Within DFT-r2SCAN, AgZn2AlSe4 [I-42m] is found to have a computed electronic band gap of 1.7 eV.
Within DFT-HSE06, PtGeTe [P2₁3] is found to have a computed electronic band gap of 0.5 eV.
BaSrNiWO₆ [F4̄3m] was studied in r2SCAN+U, where its computed electronic band gap equals 3.6 eV.
Ca2BiVO6 [Cmc21] was studied in DFT-r2SCAN, where its computed electronic band gap equals 3.3 eV.
Within DFT-r2SCAN, TmNb₂B₆ [P6/mmm] (remark: 4f levels left out) is found to have a computed electronic band gap of 0.0 eV.
Within r2SCANh, In₂₄Al₇SbP₃₂ [P4̄3m] is found to have a computed electronic band gap of 0.9 eV.
layered hexagonal MgMoN₂ was studied in an optimally tuned hybrid with spin-orbit coupling, where its computed electronic band gap equals 1.1 eV.
In experiments on Cs2LiVO4 (Cmc21), the optical gap is 3.7 eV (at an unstated temperature, by diffuse reflectance, on a polycrystalline sample). Within DFT-HSE06, Cs₂LiVO₄ [Cmc2₁] is found to have a computed electronic band gap of 5.6 eV.
BiInS₂ [P4/nmm] was studied in DFT-HSE06, where its computed electronic band gap equals 0.7 eV.
SbSeS₅ [P1] was studied in DFT-HSE06, where its computed electronic band gap equals 2.4 eV.
Within DFT-HSE06, ErMn₂O₅ [Pbam] (remark: 4f levels left out) is found to have a computed electronic band gap of 3.0 eV.
Within DFT-HSE06, AgCu₂SbS₄ [I4̄2m] is found to have a computed electronic band gap of 0.7 eV.
Experiment gives CdGeP2 (I-42d) a band gap of 1.8 eV. CdGeP₂ chalcopyrite (start: r²SCAN) was studied in GW (G₀W₀@r2SCAN), where its computed electronic band gap equals 1.6 eV.
Within DFT-HSE06, Li₂WO₃(TeO₃) [P2₁/c] is found to have a computed electronic band gap of 4.9 eV.
K₃BiCl₆ [P4₂/m] was studied in DFT-HSE06, where its computed electronic band gap equals 4.7 eV.
Sr24GaSb8O3(BO3)7 [P-6m2] was studied in r2SCANh, where its computed electronic band gap equals 2.9 eV.
Within evGW0, Rb₂MgCl₄ [I4/mmm] is found to have a computed electronic band gap of 8.6 eV.
BiSb₃Se₆ [R3m] was studied in DFT-r2SCAN, where its computed electronic band gap equals 0.5 eV.
Within r2SCAN+rVV10, CaMgTl [Pnma] is found to have a computed electronic band gap of 0.0 eV.
Lu7Y8RuO16(O2)8 [Cm] was studied in PBE0, where its computed electronic band gap equals 3.6 eV.
Within DFT-HSE06, LiCaN [Pnma] is found to have a computed electronic band gap of 2.4 eV.
Experimentally, Cu2ZnGeS4 (I-42m) has a band gap of 2.25 eV (stannite, 300 K, direct). stannite Cu2ZnGeS4 [I-42m] was studied in DFT-HSE06, where its computed electronic band gap equals 1.6 eV.
As measured, ZnGa2Te4 (I-4) has a band gap of 1.35 eV (defect chalcopyrite, 298 K, structure uncertain). Within an optimally tuned hybrid with spin-orbit coupling, defect chalcopyrite ZnGa2Te4 [I-4] is found to have a computed electronic band gap of 1.7 eV.
Ga₁₆Sn₇TcO₃₂ [Cm] was studied in DFT-HSE06, where its computed electronic band gap equals 2.8 eV.